First-principles data

According to r2SCAN with independent particles and HSE06's gap, Sr₃(BO₃)P [P6₃/mmc, No. 194] (gap: HSE06, wavelength: 589, thickness: 500) has a spread in the absorption edge across light polarizations of 0.05 eV, an abs. coeff. (589 nm) of 0.00 per μm, a photovoltaic efficiency limit for an absorber thickness of 500 nm of 1.7 %, an IPA optical dielectric constant of 4.43 and an Abbe number of 10.2.
According to PBEsol, a Ti₄N₅(100) slab [I4/m, No. 87] has a surface energy of 1.5 J/m^2.
At the r2SCAN+rVV10 level, Cs2Se2 [Pbam] shows a volume of 37 Å³ per atom.
At the r²SCAN level, wurtzite MgSe [P63mc] shows an incompressibility of 49 GPa. In the lab, MgSe (Fm-3m) shows a bulk modulus of 62.8 GPa (powder, energy-dispersive X-ray diffraction under pressure).